formula	symmetry	system	method	remark	result	measured
η-AuSn4	Ccce, orthorhombic	(001)-plane biaxial strain: -2.25%, cell clamped out of plane	PBE	-	density of electronic states g(E) within roughly 0.2 eV on either side of the Fermi level 0.417 states/eV per atom; average in-plane normal stress (+ tensile, − compressive) -3.090 GPa	-
antiperovskite Sr3NP	Pm-3m, cubic	-	MACE-MPA-0 (machine-learned potential)	-	V/N 26.2 Å³/atom	-
Zr6BiSb	P-6m2	on the lattice of Ti6BiSb	PBE	-	density of electronic states g(E) within roughly 0.2 eV on either side of the Fermi level 0.851 states/eV per atom	-
GeTe	-	ultrathin sheet	HSE06@PBE	-	computed VBM–CBM gap 0.90 eV	-
tetragonal BaPbHf2O6	P4/mmm, tetragonal	-	LAK	-	E_f -3.35 eV/atom	-
monoclinic Li2TaNbO6	C2, monoclinic	+1% [010] uniaxial strain	HSE06@PBE	-	computed VBM–CBM gap 5.76 eV	-
trigonal Mg2CdZn3O6	P3m1, trigonal	+1.2% equibiaxial strain in (11-20)	PBEsol	-	unit cell dimension a 3.071 Å; c 15.21 Å; mass per unit volume 6.122 g/cm^3; mean distance to the closest neighbouring atom 2.143 Å; shortest Mg nearest-neighbour distance 2.109 Å; longest Mg–X distance (X = first-shell neighbor) 2.146 Å	-
tetragonal CoPt2NiAl4	I4mm, tetragonal	-1% equibiaxial strain in (001)	PBEsol	-	V/N 13.0 Å³/atom	-
orthorhombic Sr3Ni6P2As4	Immm, orthorhombic	-	PBE	-	E_f -0.71 eV/atom	-
rhombohedral ordered RuGe0.2Si0.8	R-3m, rhombohedral	-	PBE	doubtful: it includes the strain energy of another functional's geometry	E_f -0.52 eV/atom	-
HfSe2	-	sheet	PBEsol	-	electron affinity 5.04 eV	-
orthorhombic SrPbTi2O6	Amm2, orthorhombic	-	MACE-MPA-0 (machine-learned potential)	-	E_f -2.88 eV/atom	-
trigonal ordered Mg0.25Zn0.75S	P3m1, trigonal	+1% equibiaxial strain in (0001)	HSEsol	-	computed min. direct gap 3.449 eV	Mg0.25Zn0.75S (alloy, P63mc): band gap = 3.95 eV (film, 300 K, optical transmission)
CsCl-type MgAu	-	-	r2SCAN	-	V/N 17.4 Å³/atom	volume = 17.48 Å³/atom (diffraction)
HfZrTi2O8	P2	-	PET-OMat-S (machine-learned potential)	-	V/N 11.6 Å³/atom	-
tetragonal TiO2	P42/nmc, tetragonal	-	PBE+SOC	-	computed VBM–CBM gap 2.47 eV	TiO2 (phase not stated): band gap = 3.1 eV (approximate)
orthorhombic NiAuSn8	C222, orthorhombic	+4.5% [001] uniaxial strain	PBE	-	unit cell dimension a 6.466 Å; cell parameter along the b axis 11.53 Å; c 6.853 Å; mass per unit volume 7.837 g/cm^3; mean distance to the closest neighbouring atom 2.779 Å; shortest Au nearest-neighbour distance 2.962 Å	-
MgAg2SnS4	I-4	-	HSE06	-	computed min. direct gap 1.848 eV	-
orthorhombic MnFe2CoNi8	Pmm2, orthorhombic	-	MEAM (force field)	-	V/N 11.3 Å³/atom	-
trigonal GaBP2	P3m1, trigonal	-	PET-OMat-S (machine-learned potential)	without LO-TO splitting	maximum zone-center phonon frequency (no LO-TO splitting) 687 cm⁻¹	-
triclinic LiCoMnO3	P-1, triclinic	-	PBE+U	-	V/N 10.1 Å³/atom	-
hexagonal TiWGe	P-62m, hexagonal	P = 6 GPa	PBEsol	-	V/N 15.0 Å³/atom	-
orthorhombic CuHfTiAs3	Pmm2, orthorhombic	-	PET-OMat-S (machine-learned potential)	-	E_f -0.57 eV/atom	-
CdGeO2	P4/nmm	on the lattice of CdSnO2	r²SCAN+rVV10	-	computed VBM–CBM gap 1.44 eV	-